sinoite (Si2ON2), interstitial P atom (P(i)), Δμi = 0 for all elements, relative to the elemental phases
functional: HSE
remark: a lower state may be missing; not checked against measurements
formation energy ΔEf with the Fermi level at the center of the bandgap: 5.05 eV
lowest-formation-energy charge state at midgap: 0.00 e
formation energy at the VBM for charge state +3: -0.01 eV
formation energy at the VBM for charge state +2: 0.71 eV
formation energy at the VBM for charge state +1: 2.32 eV
formation energy at the VBM for charge state 0: 5.05 eV

a-InGaZnO4 at a low density of 5.53 g/cm³, O atom (bonded to 4 In at 2.13 to 2.43 Å), pristine, quenched model 3
functional: r2SCAN with semicore states
remark: such values missed their lab check; a learned potential made the glass
¹⁷O QCC (C_Q): 3.34 MHz

Co(0001) (clean surface), reaction AcOH → OAc* + H* (by O-H scission; AcOH = acetic acid), 0.84 nm² surface unit cell, gas-phase pressure of 10 Pa
functional: transition-state theory on optB88-vdW//r2SCAN+rVV10
remark: r2SCAN+rVV10 missed its lab check on sticking probabilities; assumes that the H is carried off
common logarithm of the net per-site reaction rate in s⁻¹ at 150 °C, competition from other reactions ignored: 4.3
common logarithm of the net per-site reaction rate in s⁻¹ at 250 °C, competition from other reactions ignored: 3.8
common logarithm of the net per-site reaction rate in s⁻¹ at 350 °C, competition from other reactions ignored: 3.3
common logarithm of the net per-site reaction rate in s⁻¹ at 450 °C, competition from other reactions ignored: 3.0

amorphous SiO2 film surface with an areal OH density of 4.1/nm², reaction Ru(chd)(CO)3 → Ru(chd)(CO)2* + CO (Ru(chd)(CO)3 = tricarbonyl(1,3-cyclohexadiene)ruthenium) at a full inhibitor layer of acetic acid (bound by AcOH + OH* → C2H3O2* + H2O; 3.4 per nm²), less one molecule per cell,, 1.45 nm² surface unit cell, gas-phase pressure of 10 Pa
functional: transition-state theory on rev-vdW-DF2//r2SCAN+rVV10
remark: not checked against measurements; one patch of a glass that a learned potential made; the slab has a lower form; with estimated vibrations
Arrhenius activation energy of the surface reaction starting from the adsorbed state at 250 °C: 1.59 eV
log10 of the surface reaction rate constant relative to the adsorbed state, k in s⁻¹, T = 250 °C: -1.1
log10 of the backward rate constant (s⁻¹) at 250 °C: 11.5
Ea for desorption of the gaseous product (Arrhenius, 250 °C): 0.11 eV
log10[k_des(product) (s⁻¹)] at 250 °C: 12.4
log10 γ (γ = reaction probability per collision) at 250 °C: -14.8

the reaction Mo(HCl)NCl* → MoNCl* + HCl* on Mo/N-terminated β-Mo2N(001)
functional: harmonic transition-state theory on optB88-vdW//rev-vdW-DF2
remark: the same calculation in rev-vdW-DF2 missed its lab check on barriers
log10 k_fwd (s⁻¹) at 200 °C: 8.8
log10 k_fwd (s⁻¹) at 300 °C: 9.4
log10 k_fwd (s⁻¹) at 400 °C: 9.8
base-10 logarithm of the per-site reverse rate constant in s⁻¹ at 300 °C and unit coverages: 7.6

gas-phase reaction PtMe2(PMe3)2 → PtMe(PMe3)2 + Me
functional: a collision-limit estimate on CCSD(T)//PBE0-D3(BJ)
remark: not checked against measurements
log10(k∞,max/s⁻¹) at 200 °C: -11.5
log10(k∞,max/s⁻¹) at 300 °C: -6.1
log10(k∞,max/s⁻¹) at 400 °C: -2.3

hydroxylated α-Al2O3(0001) surface with 15.3 bridging OH groups per nm², band of the rock of CH3 bonded to Si (the 2nd highest in wavenumber of 3 such; 2 modes per cell) at the reacting site after the step O-H* + SiMe3(NMe2) → O-SiMe3* + HNMe2, 1.4 nm² supercell
functional: r2SCAN+rVV10
remark: such values missed their lab check in r2SCAN+rVV10; the product may have lower forms
intensity-weighted band centre (harmonic): 757 cm^-1

amorphous In-Ga-Zn oxide (In:Ga:Zn = 4:2:3), O atom (bonded to 1 In, 1 Ga and 2 Zn at 1.84 to 2.28 Å), defect-free, quenched sample 1
functional: r2SCAN with semicore states
remark: such values missed their lab check; a learned potential made the glass
¹⁷O QCC (C_Q): 4.21 MHz

unsupported 8-cation-layer (011) slab cleaved from ferroelectric o-HfO2 (Pca21), polar along c, peroxide formed by adding 1 O to each face of the 37 Å² cell
functional: r2SCAN+rVV10
remark: not checked against measurements; it may have no barrier to the lower form; only metastable
interlayer spacing between cation layers 1 and 2 (numbered from the positively polarized surface): 1.303 angstrom
interlayer spacing between cation layers 2 and 3 (numbered from the positively polarized surface): 2.053 angstrom
interlayer spacing between cation layers 3 and 4 (numbered from the positively polarized surface): 1.716 angstrom
interlayer spacing between cation layers 4 and 5 (numbered from the positively polarized surface): 1.852 angstrom
interlayer spacing between cation layers 5 and 6 (numbered from the positively polarized surface): 1.686 angstrom
interlayer spacing between cation layers 6 and 7 (numbered from the positively polarized surface): 2.210 angstrom

zinc blende AlN doped with 33.3% Yb on the cation sites, unstressed, disorder represented by a single Al32Yb16N48 quasirandom cell
functional: GGA-PBEsol
remark: not checked against measurements
a: 4.622 angstrom

clean TiN(100), tricarbonyl(trimethylenemethane)ruthenium adsorbed on a full inhibitor layer of aniline (bound by aniline → C6H6N* + ½ H2; 4.5 per nm²), 1.78 nm² surface unit cell
functional: transition-state theory on optB88-vdW//r2SCAN+rVV10
remark: not checked against measurements; its electronic state is in doubt; with estimated vibrations
log10 k_des (k_des in s⁻¹) for desorption of the intact molecule at 150 °C: 12.5

self-trapped holes (a peroxide at charge +2) in amorphous In-Ga oxide (In:Ga = 1:1), on atoms within a few Å of an O site at the top of the valence band, originally bonded to Ga at 1.87 Å, In at 2.04 Å, In at 2.23 Å, Fermi level at the conduction band minimum, against the perfect film
functional: r²SCAN
remark: a learned potential made the glass; not checked against measurements, and a related check on crystals missed; a single hole may be bound too weakly; one site in one model; a lower form of another sort isn't counted
E_f (q = +1): 1.14 eV

second intermediate in the aqueous cleavage of the B-N bond of B(OH)2-NHBH2 (a cluster model of boron nitride) by HF2⁻, 3 further explicit waters, etchant at 1 mol/L, associative path; at this point: adduct
functional: B3LYP-D4/C-PCM
length of the B–N bond to the leaving group: 1.726 angstrom
interatomic distance between B and F in the new bond: 1.435 angstrom
new bond–leaving group bond angle: 102 degrees

polar orthorhombic (Pca2_1) Hf0.5Zr0.5O2, Y on 6.25% of cation sites, Ge on 3.12% of cation sites, compensating O vacancies on 1.56% of O sites, stress-free, single Zr15Hf14Y2GeO63 special quasirandom structure, lowest-barrier path found without constraints for polarization reversal in 32 formula units
functional: r²SCAN
remark: not checked against measurements
ferroelectric switching barrier: 30.7 meV per formula unit

isolated Mo adatom on Cu(100) covered with 0.25 ML of N
functional: transition-state theory on RPBE
remark: not checked against measurements; the adatom is metastable, as it's lower once it enters or rearranges the surface; the added element's arrangement is assumed; the prefactor is assumed, and may be tenfold off
site-to-site jump frequency per path along the easiest direction at 25 °C: 9.2e-14 s⁻¹
site-to-site jump frequency per path along the easiest direction at 100 °C: 1.8e-08 s⁻¹
site-to-site jump frequency per path along the easiest direction at 250 °C: 0.021 s⁻¹
site-to-site jump frequency per path along the easiest direction at 400 °C: 51 s⁻¹

W-substitutional Mn in freestanding ML 2H-WSe2
functional: HSE
remark: a hybrid suits the metal reservoir poorly; a lower bound, as the guest's own compounds aren't counted; not checked against measurements
neutral defect formation energy under W-rich conditions, with μ_Mn referenced to α-Mn: 2.01 eV
neutral defect formation energy under Se-rich conditions, with μ_Mn referenced to α-Mn: 0.07 eV

beta-Si3N4 (space group P6_3/m), Os on the Si site (Os(Si)), net spin moment: 1 μB for charge +1, 0 μB for charge 0
functional: r²SCAN
remark: such energies were too low in their lab check
Eem^vert (e⁻ capture, initial q = +1): 3.25 eV
E_opt (vertical), electron photoionization to the conduction band from charge 0: 4.53 eV
vertical luminescence energy for valence-band hole capture, initial defect charge 0: 0.46 eV
vertical optical ionization energy, hole to the valence band, initial charge state +1: 1.74 eV

Ge:As (Fd-3m, 3.12 at.% substitutional, N_As = 1.4×10²¹ cm⁻³), neutral dopants in a periodic supercell, undoped r2SCAN lattice parameters, without SOC, CBM taken at L
functional: r²SCAN
remark: the same calculation in HSE06 missed its lab check; the sampled k-points may miss some valleys
shift of the absorption edge to higher energy in the dopant-free host with the same number of extra electrons in jellium: 0.621 eV
m*_opt (undoped host + jellium, same electron concentration): 0.201 m₀
unscreened Drude plasma energy with the dopants replaced by jellium at the same free-electron density: 3.06 eV

W (space group Im-3m), N migration by the interstitial mechanism, path: the lowest for long-range travel
functional: r²SCAN
remark: the same calculation in PBEsol missed its lab check
minimum eigenvalue of ΔPij = Pij(saddle) − ⟨Pij(ground state)⟩, averaged over orientations, P being the elastic dipole tensor (positive for expansion): -1.6 eV
ΔP2 (ΔP1 ≤ ΔP2 ≤ ΔP3), principal values of the saddle-point elastic dipole minus the orientation-averaged ground-state dipole, positive = expansive: 5.3 eV
largest eigenvalue of ΔPij = Pij(saddle) − ⟨Pij(ground state)⟩ averaged over orientations (positive for lattice expansion): 5.3 eV

Ru(0001) (clean surface), tetrakis(tert-butoxo)hafnium adsorbed on a full inhibitor layer of butanal (bound by butanal → C4H7O* + ½ H2; 3.8 per nm²), less one molecule per cell,, 1.57 nm² surface unit cell
functional: optB88-vdW//r2SCAN+rVV10
remark: not checked against measurements; the inhibitors move aside, over an unknown barrier
adsorption energy for molecular (undissociated) adsorption, negative if favourable: -1.57 eV

an isolated pair of neutral Ni and Kr atoms, lowest electronic state found, relative to the separate atoms
functional: scalar-relativistic ωB97M-V
remark: not checked against measurements
E_int at R = 2 Å: 1.288 eV
E_int at R = 2.2 Å: 0.583 eV
E_int at R = 2.4 Å: 0.271 eV
E_int at R = 2.6 Å: 0.142 eV
E_int at R = 2.8 Å: 0.085 eV

regular network O atom close to the interface of amorphous SiO2 on amorphous InGaZnO4, 2.2 Å into the amorphous InGaZnO4 from interface 1, total charge +1, reaction: O-H → H on another O, sought towards the channel's middle
functional: HISS + transition-state theory with a kT/h prefactor
remark: one path at one site in one model; the products have a lower arrangement; not checked against measurements
decadic logarithm of the ZPVE-corrected rate constant of the reverse reaction in s⁻¹ at 125 °C: 8.3
decadic logarithm of the ZPVE-corrected rate constant of the reverse reaction in s⁻¹ at 400 °C: 10.4

5-layer stack of BN in Ab Ca Ab Bc Ca stacking, atomic planes listed from the bottom, A/B/C for anions and a/b/c for cations
functional: rev-vdW-DF2
remark: not checked against measurements
mean electrostatic potential at the atomic positions in layer 2 referenced to that in layer 1 (bottom layer counted first): -102.9 mV
mean electrostatic potential at the atomic positions in layer 3 referenced to that in layer 2 (bottom layer counted first): 137.7 mV
mean electrostatic potential at the atomic positions in layer 4 referenced to that in layer 3 (bottom layer counted first): 140.2 mV
mean electrostatic potential at the atomic positions in layer 5 referenced to that in layer 4 (bottom layer counted first): 108.1 mV

the reaction SiH2Cl2* → SiH2Cl* + Cl* on Ru/Si-terminated CsCl-type RuSi(110)
functional: r2SCAN+rVV10//rev-vdW-DF2
remark: the same calculation in rev-vdW-DF2 missed its lab check; it probably has a faster way to split
activation energy (Ea) relative to the adsorbed reactant state: 1.03 eV
TS energy vs. gas-phase reactant: -0.86 eV

BaSn (space group Cmcm), axes c < a < b
functional: RPBE
lattice constant a: 5.427 angstrom
b: 12.904 angstrom
lattice parameter c: 4.794 angstrom
experiment: a = 5.31, b = 12.485, c = 4.65 Å (diffraction, on the paper's own axes)

elementary step Al(N(CH3)2)2I* → Al(N(CH3)2)2* + I* on the Al termination of θ-CuAl2(001)
functional: harmonic transition-state theory on RPBE//rev-vdW-DF2
log10 k_fwd (s⁻¹) at 200 °C: 5.0
log10 k_fwd (s⁻¹) at 300 °C: 6.4
log10 k_fwd (s⁻¹) at 400 °C: 7.3
base-10 logarithm of the per-site reverse rate constant in s⁻¹ at 300 °C and unit coverages: 7.3
log10 of the reaction probability per gas-surface collision at 300 °C: -3.0

aqueous cleavage of the Si-N bond of Si(OPO(OH)2)(OH)2-NHSiH3 (a cluster model of nitride in phosphoric acid) by HF, associative attack at 1 molar etchant, with 3 more water molecules included explicitly
functional: ωB97M-V/C-PCM//B3LYP-D4
remark: this method missed its lab check
Gibbs free energy of association of the separated reactants into the reactant complex at 25 °C: -1.8 kJ mol⁻¹
G_rel of the 1st TS (forming Si–F bond, 25 °C, zero at separated reactants): 13.3 kJ mol⁻¹
Gibbs free energy of the intermediate (adduct) relative to the separated reactants at 25 °C: -34.7 kJ mol⁻¹
ΔG‡(TS2) with respect to the separated reactants for Si–N bond scission at 25 °C: -19.5 kJ mol⁻¹
Gibbs free energy change from the separated reactants to the product complex at 25 °C: -66.8 kJ mol⁻¹

AlN (space group P63mc), ordered alloy with Ga on 1 of 2 Al sites, wurtzite structure, neutral AlGaN2 cell of symmetry P3m1, Ga fills whole (0001) planes
functional: RPBE
average lattice parameter a referred to the host unit cell: 3.193 angstrom
c_avg (host-cell basis): 5.177 angstrom

tetragonal (P42/nmc) HfO2 with Y on 12.5% of the cation sites, Ti on 6.25% of the cation sites and compensating vacancies on 3.12% of the O sites, stress-free, one quasi-random Hf26Y4Ti2O62 cell
functional: r²SCAN
remark: not checked against measurements; the tetragonal cell is distorted, and is tetragonal only on average
minimum pseudocubic lattice parameter: 5.086 angstrom
intermediate axis length of the pseudocubic unit cell: 5.125 angstrom
longest pseudocubic lattice constant: 5.132 angstrom

polar orthorhombic (Pca21) ZrO2, (111) film at -3% biaxial strain
functional: r2SCAN+rVV10
remark: not checked against measurements
a: 5.199 angstrom
lattice parameter b: 5.010 angstrom
lattice constant c: 5.034 angstrom

Dy2O3 (space group Ia-3), B on O's site
functional: HSE
nearest-neighbour B–O distance, charge state +5: 1.48 angstrom
displacement of B from the lattice site in charge state +5: 2.67 angstrom
nearest-neighbour B–O distance, charge state +4: 1.49 angstrom
displacement of B from the lattice site in charge state +4: 2.78 angstrom
nearest-neighbour B–O distance, charge state +3: 1.39 angstrom
displacement of B from the lattice site in charge state +3: 2.25 angstrom

non-crystalline In–Ga–Zn oxide with [In]:[Ga]:[Zn] = 5:1:3, O atom (neighbours Ga at 1.81 Å (which has 4 O), Zn at 1.93 Å (4 O), In at 2.08 Å (5 O); 2.86 Å from the defect) at an O vacancy holding one H (charge +1; as H on metal; the missing O was bonded to 2 In, 1 Ga and 1 Zn; nearest metals Ga at 2.0 Å, In at 2.3 Å, In at 2.5 Å, Zn at 2.5 Å and In at 3.4 Å)
functional: HSE06 ΔSCF on r2SCAN geometries
remark: not checked against measurements; a learned potential made the glass; without the cell's charged background, about 0.2 eV higher per unit of positive charge
ΔBE(O 1s) relative to the O mean in the defect-free film: 0.52 eV